Simulation summary

ZrSnS2Se2 (P3m1), +1% uniaxial strain along [1-100] by LDA -> calculated bandgap 0.26 eV
Cd3Al2O6 (R3m), same cell size and shape as Cd3Ga2O6 by PBEsol (remark: doubtful) -> D(E) averaged from about 0.4 eV below to about 0.4 eV above EF 0.041 states/eV per atom
SrFBr (P4/nmm), same cell size and shape as SrFCl by PBEsol (remark: without LO-TO splitting) -> highest optical phonon frequency at Γ 319 1/cm
Sn2Si6C7Ge (P3m1), -3% biaxial strain in the (0001) plane by PBEsol -> εzz (z normal to the (0001) plane) 7.537 %
A15 Mo3Ga by SCAN (remark: doubtful: it includes the strain energy of another functional's geometry) -> E_form -0.19 eV/atom; vs experiment: formation enthalpy -66.4 kJ/mol (powder, high-temperature direct synthesis calorimetry)
TiVO4 (Cmmm), -1% uniaxial strain along [001] by PBEsol -> net spin moment 0.17 μ_B/atom
MoReS2Se2 (P-6m2), -1% strain applied along the [1-100] axis by PBE+D3(BJ) -> a 3.132 Å, cell length c 12.57 Å, density 7.796 g/cm^3, mean nearest-neighbour (NN) spacing 2.464 Å, d_min(Mo–first shell) 2.395 Å, longest Mo–neighbour distance in the first coordination sphere 2.402 Å
AlBN2 (P-6m2) by HSE06 -> calculated minimum direct band gap 3.820 eV
cubic BaTiO3 (Pm-3m) by GW (G0W0@LDA) -> calculated minimum direct band gap 3.330 eV; vs experiment: band gap 3.41 eV (thermal gap from high-temperature equilibrium conductivity (above 600 C), conductivity minimum vs PO2)
cubic Li3Bi by r2SCAN (remark: without LO-TO splitting) -> highest optical phonon frequency at Γ 314 1/cm
InAlO3 (R3c) by LAK -> electron effective mass m* 0.32 m_0
Bi2SeTe2, nanosheet by HSE06 -> calculated minimum direct band gap 1.677 eV
ilmenite-type MnSnO3, +1.5% equibiaxial strain in (0001) by PET-OMat-S (machine-learned potential) -> strain-induced change in total energy 5.021 meV per atom, avg. in-plane stress (+ = tension) 4.215 GPa
BiOI, nanosheet, uniaxially strained by +1% along a shortest lattice vector by LDA -> VBM depth below vacuum 6.41 eV
SrSc2TiO6 (R3) by LAK -> calculated minimum direct band gap 4.123 eV
Sb2SeTe2, nanosheet, under an in-plane biaxial strain of +4.8% by PET-MAD-S 1.6 (machine-learned potential) -> lowest q = 0 optical phonon frequency ν_opt (minus sign if imaginary) 39.92 1/cm
Zn6B2C3O3 (Pmm2) by r2SCAN -> D(E) averaged from about 0.4 eV below to about 0.4 eV above EF 0.163 states/eV per atom
ScSbSeTe2, nanosheet by PBEsol (remark: without LO-TO splitting) -> highest optical phonon frequency at Γ 252 1/cm
CrPbO4 (Cmmm), same cell size and shape as CrSnO4 by PBEsol -> D(E) averaged from about 0.2 eV below to about 0.2 eV above EF 0.423 states/eV per atom, spin polarisation near the Fermi level 99.27 %, maximum site-projected spin moment 1.942 Bohr magnetons
WMo3Se3Te5 (Pm), +1.5% equibiaxial strain in (001) by r²SCAN+D3(BJ) -> a 6.180 Å, b lattice parameter 3.467 Å, cell length c 13.53 Å, density 7.712 g/cm^3, mean nearest-neighbour (NN) spacing 2.664 Å, d_min(Mo–first shell) 2.614 Å
YHf2Zr (Pmm2) by r2SCAN -> D(E) averaged from about 0.2 eV below to about 0.2 eV above EF 0.768 states/eV per atom, Fermi velocity averaged over the Fermi surface 2.962 10⁵ m/s
Nb3W3C5 (Cm), +1.6% biaxial strain in the (001) plane by r2SCAN -> D(E) averaged from about 0.4 eV below to about 0.4 eV above EF 0.384 states/eV per atom, strain-induced change in total energy 8.234 meV per atom, avg. in-plane stress (+ = tension) 7.083 GPa
BaSrTiHfO6 (I-4), +1% equibiaxial strain in (110) by LDA -> calculated minimum direct band gap 2.448 eV
Pd2GeSi (P4mm) by PBE -> Fermi velocity averaged over the Fermi surface 7.397 10⁵ m/s
ordered GaSe0.5S0.5 (P3m1), +1% strain applied along the [1-100] axis by PBE+D3(BJ) -> volume 23.2 A^3/atom
Fe2CoPd2Ni (Amm2), -1.5% uniaxial strain along [010] by PBE -> net spin moment 1.49 μ_B/atom
TiNb3CN3 (P4/mmm), ε_biax = +2% in the (001) plane, all other strains zero by PBEsol (remark: doubtful) -> strain-induced change in total energy 18.05 meV per atom
Li2Zn3Te4 (P-43m), +1.6% equibiaxial strain in (111) by PET-MAD-S 1.6 (machine-learned potential) -> volume 27.2 A^3/atom
LuNbO2Se2 (P-4m2) by PBE (remark: doubtful: it includes the strain energy of another functional's geometry) -> E_form -1.29 eV/atom
CdNiFe4O8 (R3m) by PBE+U -> a 6.121 Å, cell length c 14.95 Å
LiZnAuSn (F-43m), at 6 GPa by WC -> calculated bandgap 0.00 eV
Sr2ZrRuO6 (P4/mmm), -1.5% strain applied along the [001] axis by PBEsol -> a 5.709 Å, cell length c 3.937 Å, density 5.998 g/cm^3, mean nearest-neighbour (NN) spacing 2.141 Å, d_min(Ru–first shell) 1.968 Å, longest Ru–neighbour distance in the first coordination sphere 1.975 Å